Computed values

Formula	Symmetry	System	Functional	Remark	Result	measured
AlNi₄Y	Cmmm, orthorhombic	-	r2SCAN	-	density of electronic states g(E) within roughly 0.4 eV on either side of the Fermi level 0.621 states/eV per atom	-
TiBa₂S₃Se	Immm, orthorhombic	(010) slab, 9.8 Å thick layer	HISS	-	electron affinity (EA) 3.56 eV	-
ZrNiAuAl	P-3m1	(10-10) surface, 11.0 Å film	r2SCAN	-	E_vac − EF 3.81 eV	-
Zn₂CdBeS₄	R3m, rhombohedral	point defect P_{S} (next to 1 Be and 3 Zn), sublattice concentration 1/16	MACE-MPA-0 (machine-learned potential)	-	substitution energy E_sub 1.71 eV	-
ZrTiSe4	P2/m	Al substituting for Ti, 1 in 4	rev-vdW-DF2	-	density of electronic states g(E) within roughly 0.4 eV on either side of the Fermi level 0.234 states/eV per atom	-
CuAg₂AsS₄	I-4, tetragonal	point defect Pb_{Ag} (site 1 of 2), sublattice concentration 1/8	HSE06	doubtful: it includes the strain energy of another functional's geometry	substitution energy E_sub 1.28 eV	-
M-NbYO₄	-	point defect Sr_{Nb}, sublattice concentration 1/4	BEEF-vdW	-	calculated largest energy gap near the Fermi level 2.454 eV; calculated highest occupied to lowest unoccupied eigenvalue gap 0.000 eV	undoped NbYO4 (monoclinic fergusonite, C2/c): band gap 4.55 eV (powder, UV-vis diffuse reflectance)
Pd₃SbO₈	R-3m, rhombohedral	point defect Oᵢ⁰, supercell size: 24 atoms, reference: pure elements	HSE06	doubtful: it includes the strain energy of another functional's geometry	E_f 1.48 eV	-
Nb₄Hf₂CN₅	P3m1, trigonal	point defect V_{Hf}⁰ (next to 6 N), supercell size: 48 atoms, reference: pure elements	r²SCAN+SOC	doubtful: it includes the strain energy of another functional's geometry	E_f 2.32 eV	-
Bi₃Sr₇O₂	I4/mmm, tetragonal	point defect Bi_{Sr}⁰ (site 3 of 3), supercell size: 24 atoms, reference: pure elements	MACE-MPA-0 (machine-learned potential)	-	E_f 1.90 eV	-
SnNbS₃Se	P3m1, trigonal	point defect P_{S} (site 6 of 6), sublattice concentration 1/18	r²SCAN-L	doubtful: it includes the strain energy of another functional's geometry	substitution energy E_sub 1.25 eV	-
beta-YF3-type YbF₃	-	(010) slab, 16.9 Å thick layer	PBEsol	-	avg. NN distance rNN 2.200 Å; film thickness (nucleus to nucleus) 15.99 Å; smallest interatomic separation 2.159 Å	-